Calculated properties

Calculations on chalcopyrite LiInS2 in I-42d with PBEsol yield a volume of 22.4 Å³ per atom. In the lab, LiInS2 (Pna21) shows a volume of 22.43 Å³/atom (diffraction).
Calculations on AlGa₃N₂As₂ in P3m1, No. 156 with PET-MAD-S 1.6 (machine-learned potential) yield a volume of 16.6 Å³ per atom.
With PET-MAD-S 1.6 (machine-learned potential), we obtain for VMoSi3Ge in Cm (+1.5% biaxial strain in the (100) plane) a volume of 13.6 Å³ per atom.
With BEEF-vdW, we obtain for RhRuAl2 in Fm-3m a volume of 13.6 Å³ per atom.
With WC, we obtain for BaCa2Pb3S6 in C2/m a volume of 26.1 Å³ per atom.
With PET-OMat-S (machine-learned potential), we obtain for KNaCa₂Cl₂Br₄ in Amm2, No. 38 a volume of 30.6 Å³ per atom.
Calculations on K₂CaMgAs₂ in P4̄m2, No. 115 with BLYP yield a volume of 31.7 Å³ per atom.
Calculations on ScPt₂Ni in P4/mmm, No. 123 with SevenNet-l3i5 (machine-learned potential) yield a volume of 15.1 Å³ per atom.